At the RPBE level, As1 Au3 S3 (space group R3c) shows a calculated band gap of 1.3 eV.
At the DFT (PBE) level, Cd substituting for Ag (next to 9 Ag and 3 Sn) in Ag2AuSn (space group P3m1) (5.56% Cd) shows a density of states within about 0.4 eV of the Fermi energy of 0.351 states/eV per atom.
At the HSE06 hybrid DFT level, the (10-10) face of Al2 Ga3 In1 Sb6 (space group P31m) (film thickness 6.6 Å) shows an electron affinity χ of 4.3 eV.
According to PBE+D4, the (11-20) surface of LiInAsCl (space group R3m) (8.4 Å film) (remark: doubtful: it includes the strain energy of another functional's geometry) has a surface energy of 0.5 J/m².
At the DFT (PBEsol) level, P2 Si1 Zn1 (space group R3m) shows a volume of 19 Å^3/atom.
According to DFT (PBE), the (100) face of Ga1 La1 O4 Sr1 (space group I4mm) (film thickness 7.7 Å) (remark: doubtful: it includes the strain energy of another functional's geometry) has a surface energy of 1.0 J/m².
According to DFT (PBE), C1 Ge1 Si2 (space group R3m) (with +0.5% equibiaxial strain parallel to (0001) in the ordered crystal's frame) has a length of lattice vector a of 3.476 Å and a c of 17.81 Å.
According to DFT (PBEsol), the (010) face of As1 P1 Ti1 W1 (space group Imm2) (film thickness 5.0 Å) has a surface energy of 2.4 J/m².
At the DFT (PBE) level, the (110) surface of Ni2GeSi (space group Pmm2) (4.6 Å film) shows a surface energy of 0.8 J/m².
According to DFT (PBE), ordered Sn0.75Si0.25 (space group P3m1) has a ΔE_f of 0.1 eV/atom.
According to r2SCAN meta-GGA, a neutral B vacancy (site 3 of 3) in MoB2 (space group P63/mmc) (48-atom cell, B-rich) (remark: doubtful) has a defect formation energy of 0.7 eV.
At the DFT (PBE) level, the (110) face of Heusler TiFe2Sn (space group Fm-3m) (film thickness 8.4 Å) (remark: doubtful: it includes the strain energy of another functional's geometry) shows a surface energy of 1.9 J/m².
At the HSE06@PBE level, Hg1 Mg3 S8 Zn4 (space group R3m) shows a calculated band gap of 2.9 eV.
At the PBE+D3(BJ) level, the (11-20) face of CuPt-ordered InAs0.5Sb0.5 (film thickness 6.7 Å) shows a calculated smallest direct gap of 0.598 eV. Measurements on InAs0.5Sb0.5 (alloy, zinc blende, F-43m) find a band gap of 0.11 eV (film, 5 K, magneto-infrared transmission).
According to rVV10, Ge6 S1 Se6 Sn2 Te1 (space group Cm) has a ΔE_f of -0.3 eV/atom.
At the DFT-LDA level, the (001) surface of rock-salt SrS (space group Fm-3m) (14.8 Å film) shows a calculated band gap of 2.2 eV. Measurements on bulk SrS (Fm-3m) find a band gap of 4.1 eV.
According to DFT (PBEsol), HfWO4 (space group Pc) (remark: doubtful: it includes the strain energy of another functional's geometry) has an excess enthalpy over a mechanical mixture of P21/c HfO2 and P21/c WO2 of 67.02 meV/atom.
At the vdW-DF-C09 level, a neutral O vacancy in a sheet of CrOCl (24-atom cell) shows an electron affinity χ of 5.0 eV.
According to EAM (force field), Co4 Fe1 Pd1 (space group Cm) has a v_t (polycrystal) of 2.385 km/s and a Debye temperature from elastic constants of 350.3 K.
According to PET-OMat-S (machine-learned potential), V_Ga[0] in Al1 Ga1 La1 O6 Y1 (space group R3) (40-atom supercell, elemental reference states) has a defect formation energy of 8.3 eV.
According to DFT (PBEsol), the (10-10) surface of wurtzite AlN (space group P63mc) (8.1 Å film) has an electron affinity χ of 3.3 eV. As measured, AlN (P63mc) has an electron affinity of 1.9 eV.
At the EAM (force field) level, the (110) face of Co1 Ni1 Pd2 (space group Pmm2) (film thickness 10.6 Å) shows a surface energy of 1.6 J/m².
According to DFT (PBEsol), the (11-20) face of ordered AgCl0.5Br0.5 (space group R-3m) (film thickness 5.9 Å) has an avg. NN distance r_NN of 2.702 Å, a vertical distance between the film's topmost and bottommost nuclei of 4.083 Å and a min. internuclear distance of 2.637 Å.
At the DFT (PBEsol) level, the (11-20) face of Ga2 N1 P1 (space group P3m1) (film thickness 3.5 Å) shows a surface energy of 0.4 J/m².